Computed values

DFT (PBE) predicts that Pd [Fm-3m] has a volume of 15 Å³ per atom. As measured, it has a volume of 14.75 Å³/atom (diffraction).

DFT-LDA gives trigonal HgZnTe2 [No. 156] (biaxially strained by +0.75% in the (0001) plane) a volume of 31 Å³ per atom.

DFT (PBE) predicts that cubic AlCu [No. 221] (at p = 2 GPa) has a density of states within about 0.2 eV of the Fermi level of 0.337 states/eV per atom.

SCAN predicts that rhombohedral RbZn2BO3F2 [No. 155] has a hole mass (harmonic mean over directions) of 2.014 m_e.

LDA+U gives monoclinic CaMgZn4As4 [No. 10] (biaxially strained by -3.6% in the (001) plane) a volume of 18 Å³ per atom.

DFT (PBEsol) predicts that ThGeO4 [I41/amd] (-3% uniaxial strain along [100], other dimensions held) (remark: without LO-TO splitting) has a highest zone-center phonon of 841 cm⁻¹.

DFT (PBEsol) predicts that trigonal Co11Pd3 [No. 156] (biaxially strained by +2.4% in the (0001) plane) has a strain normal to the (0001) plane of -1.545 %.

WC predicts that monoclinic SrZrCo4As4 [No. 12] (ferromagnetic) has a magnetic moment of 0.3 μB per atom.

PBE+D3 gives soda niter (NaNO3) (biaxially strained by +2.4% in the (0001) plane) an energy relative to the unstrained cell of 2.728 meV/atom and a mean in-plane stress, positive in tension of 1.404 GPa.

DFT (PBE) predicts that trigonal WMoN2 [No. 156] (biaxially strained by +3% in the (10-10) plane) has an energy relative to the unstrained cell of 28.81 meV/atom and a mean in-plane stress, positive in tension of 13.04 GPa.

r2SCAN+rVV10 predicts that triclinic WMoTeSe3 [No. 1] (under uniaxial strain of +2% in the [001] direction, other dimensions fixed) has an electron effective mass of 0.80 electron masses.

HSE06@PBE gives SnGeSSe [P21/m] (-1.5% biaxial strain in the (001) plane, other dimensions held) a calculated band gap of 0.7 eV.

DFT (PBE) predicts that hexagonal GaN [No. 194] (remark: doubtful) has a static dielectric constant of 79. As measured, GaN (P63mc) has a static permittivity of 9 (300 K).

DFT (PBE) gives cubic Na3ZnYSe4 [No. 215] (remark: doubtful) a hole mass (harmonic mean over directions) of 1.420 m_e.

DFT (PBEsol) predicts that orthorhombic Ba2SrTi3O9 [No. 65] has an electron effective mass of 0.56 electron masses.

r2SCAN+D3(BJ) predicts that LaYO3 [P-3m1] (-0.8% biaxial strain in the (0001) plane) has a calculated band gap of 4.4 eV.